Simulation summary

According to BLYP, monoclinic ordered Ta₀.₅Nb₀.₅N (#7) (remark: doubtful: it includes the strain energy of another functional's geometry) has a formation energy of -1.0 eV/atom.
At the MACE-MPA-0+D3(BJ) (machine-learned potential) level, tetragonal HfZrSi₂O₈ (#82) shows a formation energy of -3.3 eV/atom.
Experimentally, NiPt (P4/mmm) has a formation enthalpy of -19 kJ/mol (298 K, calorimetry). At the PET-OMat-S (machine-learned potential) level, hexagonal NiPt (#187) shows a formation energy of 0.0 eV/atom.
At the LDA level, a two-dimensional (2D) nanosheet of monoclinic HfTaSe₄ (#10) (number of layers: 1) (remark: doubtful: it includes the strain energy of another functional's geometry) shows a formation energy of -1.0 eV/atom.
At the PET-MAD-S 1.6 (machine-learned potential) level, Sn2Ge2Se2STe (Pm) (remark: doubtful: it includes the strain energy of another functional's geometry) shows a formation energy of -0.2 eV/atom.
At the TPSS level, orthorhombic tetraindium triselenide (#58) (remark: doubtful: it includes the strain energy of another functional's geometry) shows a formation energy of -0.4 eV/atom.
According to PBE, trigonal lanthanum yttrium oxide (#156) (remark: doubtful: it includes the strain energy of another functional's geometry) has a formation energy of -3.4 eV/atom.
According to r2SCAN, tetragonal sodium zinc antimonide (#129) has a formation energy of -0.4 eV/atom.
According to PBEsol, WP2 (Cmc21) (remark: doubtful: it includes the strain energy of another functional's geometry) has a formation energy of -0.5 eV/atom.
At the PBEsol level, orthorhombic HfTiN (#65) shows a formation energy of -1.4 eV/atom.
At the PBE level, Al6Sb5P (Cm) shows a formation energy of -0.2 eV/atom.
At the vdW-DF2 level, monoclinic ordered Sc₀.₅In₀.₅N (#12) shows a formation energy of -0.9 eV/atom.
At the PBE level, Zn2Cd2SSeTe2 (Pmm2) shows a formation energy of -0.5 eV/atom.
At the PET-MAD-S 1.6 (machine-learned potential) level, monoclinic NbMo₂WTe₈ (#6) (remark: doubtful: it includes the strain energy of another functional's geometry) shows a formation energy of -0.3 eV/atom.
At the PBEsol level, rhombohedral B₁₂AsP (#160) shows a formation energy of -0.2 eV/atom.
According to optB88-vdW, rhombohedral ScGa₃O₆ (#148) (remark: doubtful: it includes the strain energy of another functional's geometry) has a formation energy of -2.4 eV/atom.
At the revPBE level, orthorhombic ordered InAs₀.₆Sb₀.₄ (#44) (remark: doubtful: it includes the strain energy of another functional's geometry) shows a formation energy of -0.2 eV/atom.
At the r2SCAN level, hexagonal Lu₈Te (#189) shows a formation energy of -0.3 eV/atom.
According to PET-OMAD-S (machine-learned potential), MgLa6In (Cm) has a formation energy of -0.2 eV/atom.
When Ti2O3 (R-3c) is measured, the formation enthalpy is -1520.9 kJ/mol, or -3.1526 eV/atom (β, 298 K). According to PBEsol, tistarite (titanium sesquioxide) (remark: doubtful: it includes the strain energy of another functional's geometry) has a formation energy of -3.0 eV/atom.
According to rev-vdW-DF2, a two-dimensional (2D) nanosheet of monoclinic PbSnO₂ (#11) (number of layers: 1) has a formation energy of -1.3 eV/atom.
At the PBE+D3(BJ) level, monoclinic W₂MoS₃Se₃ (#8) shows a formation energy of -0.8 eV/atom.
According to r2SCAN, orthorhombic In₆P₄SbAs (#21) has a formation energy of -0.3 eV/atom.
As measured, Si3N4 (P63/m) has a formation enthalpy of -828 kJ/mol, or -1.226 eV/atom (powder, 298.15 K, fluorine combustion calorimetry). At the MACE-MPA-0+D3(BJ) (machine-learned potential) level, β-silicon nitride (#176) shows a formation energy of -1.3 eV/atom.
As measured, Sc2O3 (Ia-3) has a formation enthalpy of -1870 kJ/mol, or -3.87 eV/atom. According to PW91, monoclinic scandia (#12) (remark: doubtful: it includes the strain energy of another functional's geometry) has a formation energy of -3.6 eV/atom.
Measurements on CdI2 (phase not stated) find a formation enthalpy of -48 kcal/mol (298 K). At the PBE+D3(BJ) level, rhombohedral cadmium(II) iodide (#160) shows a formation energy of -0.9 eV/atom.
According to PBE, orthorhombic IrCoSi₂ (#26) has a formation energy of -0.6 eV/atom.
According to PET-MAD-S 1.6 (machine-learned potential), monoclinic CsReN₂F₂ (#15) has a formation energy of -1.2 eV/atom.
According to r2SCAN, monoclinic Ir₃TeSe₅ (#8) has a formation energy of -0.4 eV/atom.
According to PBE, orthorhombic RuIr (#59) has a formation energy of 0.0 eV/atom.
According to r2SCAN+rVV10, CaPd2As2 (I4/mmm) (remark: doubtful: it includes the strain energy of another functional's geometry) has a formation energy of -0.8 eV/atom.
At the PET-OMat-S (machine-learned potential) level, monoclinic Ru₂Sb₂TeS (#4) shows a formation energy of -0.3 eV/atom.